Computed values

r2SCAN+SOC gives O3 Pb1 Ti1 (P4mm) a V/N of 13.0 A^3/atom. When it is measured, the volume is 12.66 Å³/atom (90 K, diffraction).

PET-MAD-S 1.6 (machine-learned potential) predicts that Be1 Mg1 Se2 (R-3m) has a lowest ω_opt(Γ) (< 0 if imaginary) of 41.70 cm^-1.

CHGNet 0.3.0 (machine-learned potential) gives In1 Na1 Y2 Zn8 (Pmm2) (under uniaxial strain of +1.6% in the [001] direction, other dimensions fixed) an elastic strain energy of 1.034 meV/atom and a longitudinal stress in uniaxial tension (+) or compression (−) of 1.032 GPa.

PBE gives Cl2 H1 Na1 Zn1 (Pmmm) (remark: without LO-TO splitting) a top zone-centre optical mode of 1514 cm^-1.

PBEsol gives VSiC2 (P3m1) an electronic DOS in a window of about ±0.2 eV centered on the Fermi energy of 0.238 states/eV per atom.

GFN1-xTB (tight binding) gives C2 Ge2 Pb1 Si3 (P3m1) a V/N of 17.3 A^3/atom.

PBE gives Al4 Co2 Mn1 Ni1 (Cmmm) an electronic DOS in a window of about ±0.4 eV centered on the Fermi energy of 0.519 states/eV per atom, a near-E_F spin polarization of -28.21 % and a maximum spin magnetic moment on a single atom of 1.375 μB.

SevenNet-0 (machine-learned potential) gives B1 C3 Ni1 Sc3 (Cm) a bulk modulus of 148 GPa.

LDA gives NbMoN2 (P63/mmc) an electronic DOS in a window of about ±0.2 eV centered on the Fermi energy of 0.311 states/eV per atom.

r2SCAN predicts that Ag5 Cu1 Sn2 (Pm) (uniaxial [010] strain of -1%) has a calculated band gap E_g of 0.00 eV.

SevenNet-0 (machine-learned potential) predicts that Ga1 Li1 Te2 (R3m) has a formation energy of -0.57 eV per atom.

PET-MAD-S 1.6 (machine-learned potential) gives Al2 C3 Ti5 (R-3m) (uniaxial [0001] strain of +0.5%) a V/N of 13.3 A^3/atom.

GFN1-xTB (tight binding) predicts that brookite TiO2 (Pbca) (+3% uniaxial strain along [010], other dimensions held) has a harmonic mean of the directional hole effective masses of 2.286 mₑ, an elastic strain energy of 6.340 meV/atom and a longitudinal stress in uniaxial tension (+) or compression (−) of 6.915 GPa. Experiment gives unstrained TiO2 (anatase, I41/amd) a hole mass of 0.8 m_e (298 K).

B3LYP predicts that BaSnTi2O6 (P4mm) has a calculated lowest direct bandgap of 3.783 eV.

r2SCAN predicts that Co2 Fe1 Pt1 (Cm) (uniaxial [001] strain of +1.5%) has an electronic DOS in a window of about ±0.4 eV centered on the Fermi energy of 0.820 states/eV per atom, a near-E_F spin polarization of -67.73 % and a maximum spin magnetic moment on a single atom of 3.100 μB.

r2SCAN predicts that Mg5Se2Te3 (C2/m) has a formation energy of -1.15 eV per atom.

MACE-MPA-0 (machine-learned potential) predicts that Cd1 Eu1 P2 Zn1 (P3m1) (+1.5% (11-20) biaxial strain) has a V/N of 22.1 A^3/atom.

MACE-MPA-0 (machine-learned potential) predicts that CsNdNi4As4 (C2/m) has a bulk modulus of 56 GPa.

PBE predicts that Al1 Ga1 Mg1 O4 (R3m) has a formation energy of -2.36 eV per atom.

PBE+D3(BJ) predicts that ordered WSe₁.₇₅Te₀.₂₅ (P3m1) (-1.2% (0001) biaxial strain) has a V/N of 20.0 A^3/atom.

HSE06@PBE gives LuInGa2O6 (P-3m1) (-3% biaxial strain in the (0001) plane) a calculated lowest direct bandgap of 4.193 eV.

RPBE gives C1 Hf1 W1 Zr1 (P-6m2) (uniaxial [0001] strain of -2%) an electronic DOS in a window of about ±0.2 eV centered on the Fermi energy of 0.874 states/eV per atom, an elastic strain energy of 4.672 meV/atom and a longitudinal stress in uniaxial tension (+) or compression (−) of -4.711 GPa.

revPBE predicts that Ti3 Zn1 (Pm-3m) has a D(E_F) of 1.102 states/eV per atom and a Fermi-surface average of v_F of 1.763 10⁵ m/s.

PBEsol gives ordered Sn₀.₂₅Ge₀.₇₅ (P-4m2) an electronic DOS in a window of about ±0.2 eV centered on the Fermi energy of 0.056 states/eV per atom, a G_H of 36.00 GPa, a VRH-averaged elastic modulus E of 89.59 GPa, an elastic stiffness coefficient c11 of 109.5 GPa, an elastic stiffness coefficient c12 of 24.40 GPa and an elastic stiffness coefficient c13 of 40.91 GPa.

MACE-MPA-0+D3(BJ) (machine-learned potential) gives Na2 Te1 (Fm-3m) (uniaxial [111] strain of +0.8%) a V/N of 30.5 A^3/atom. In the lab, unstrained Na2 Te1 (Fm-3m) shows a volume of 32.42 Å³/atom (diffraction).

r2SCAN gives Fe3NiN (Pm-3m) a D(E_F) of 0.703 states/eV per atom, a near-E_F spin polarization of -71.51 % and a maximum spin magnetic moment on a single atom of 2.669 μB.

SevenNet-l3i5 (machine-learned potential) predicts that La1 Na1 O7 Ta2 (P4/mmm) has an elastic stiffness coefficient c11 of 240.4 GPa, an elastic stiffness coefficient c12 of 1.61 GPa, an elastic stiffness coefficient c13 of 43.33 GPa, an elastic stiffness coefficient c33 of 115.4 GPa and an elastic stiffness coefficient c44 of -157.3 GPa.

PBE+D3 predicts that chalcopyrite AgGaS₂ (I-42d) (space group Cc before optimization) has a V/N of 21.4 A^3/atom. In experiments on it, the volume is 21.15 Å³/atom (diffraction).

HSE06@PBE predicts that a sheet of Sn3S5Se has a calculated lowest direct bandgap of 1.904 eV.

MACE-MPA-0 (machine-learned potential) predicts that ordered CuTe₀.₅Se₀.₅ (P-6m2) (remark: doubtful: it relaxed to a cell whose proportions differ from the given one's by over 8%) has a lowest ω_opt(Γ) (< 0 if imaginary) of 72.31 cm^-1.

PBEsol gives Cu1 Mn1 O2 (P-1) a cell parameter a of 2.845 Å, a unit-cell parameter b of 3.084 Å, a lattice parameter c of 5.867 Å, a calculated density of 5.595 g/cm3, a nearest-neighbor distance averaged over all atoms of 1.845 Å and a minimum distance from Mn to its nearest neighbors of 1.906 Å. Experiment gives Cu1 Mn1 O2 (P-1) a = 2.88 Å (2 K, neutron powder diffraction, on the paper's own axes). Experiment gives Cu1 Mn1 O2 (crednerite, C2/m) a density of 5380 kg/m³.

rev-vdW-DF2 gives NbMoTe4 (Cm) a V/N of 27.1 A^3/atom.